At the DFT-r2SCAN level, NaLu2F7 (R-3m) shows a bulk modulus of 70 GPa. At the DFT-r2SCAN level, Al2Ti7O15 (C2/m) (remark: the magnetic order is undecided) shows a maximum on-site magnetic moment of 0.40 Bohr magnetons, a magnetisation μ_0M of 0.15 T, a Fermi-level spin polarization magnitude of 89 % and an E(lowest non-FM order) − E(FM) of 2 meV per magnetic atom. According to DFT-r2SCAN, La4SnTe3 (Cmmm) has a magnetic moment per atom of 0.0 Bohr magnetons per atom. At the DFT-r2SCAN level, DyGa (Cmcm) shows a bulk modulus of 74 GPa. According to DFT-r2SCAN, NaSn3 (Pm-3m) has a bulk modulus of 43 GPa. According to r2SCAN+rVV10, In2Ga3As3S3 (Pmm2) has a modulus of rigidity (G) of 23 GPa and an elastic modulus (E) of 58 GPa. At the DFT-HSE06 level, monoclinic perovskite bismuth scandate shows an atomic volume of 14 Å^3/atom. As measured, BiScO3 (C2) has a volume of 13.73 Å³/atom (diffraction). At the DFT-r2SCAN level, ScMg2Au3 (P-3m1) shows a frequency of the highest optical mode at q = 0 neglecting LO–TO splitting of 252 cm-1, a lowest optic-mode frequency ω_opt,min of 39 cm-1 and a Sc vibrational wavenumber (in phase with its own images) of 203.9 cm-1. According to DFT-HSE06, ZnGeAsP (Cc) has an atomic volume of 21 Å^3/atom. At the r2SCAN+rVV10 level, orthorhombic calcium zirconate (010) (Pnma) shows a γ_surf of 1.5 J m⁻². At the DFT-r2SCAN level, BaMgF4 (Cmc21) shows a lattice thermal conductivity κ_a at 300 K from r2SCAN BTE calculations of 1.98 W/m·K, a b-axis κ_l at T = 300 K obtained by solving the BTE with the r²SCAN functional of 1.26 W/m·K, a r2SCAN BTE lattice thermal conductivity along c at 300 K of 1.82 W/m·K, a phonon mean free path at 50% cumulative lattice thermal conductivity at 300 K (BTE, r2SCAN) of 16.6 nm, a lattice contribution to the thermal conductivity at 300 K (directional average, single isotope per element, r2SCAN + BTE) of 1.69 W/m·K and a proportion of heat-carrying phonon scattering due to four-phonon interactions in an r2SCAN BTE calculation at 300 K of 15.3 %. At the DFT-r2SCAN level, ScCoSi (Pnma) shows a maximum on-site magnetic moment of 0.62 Bohr magnetons, a magnetisation μ_0M of 0.00 T, a Fermi-level spin polarization magnitude of 0.00 % and an E(lowest non-FM order) − E(FM) of -8 meV per magnetic atom.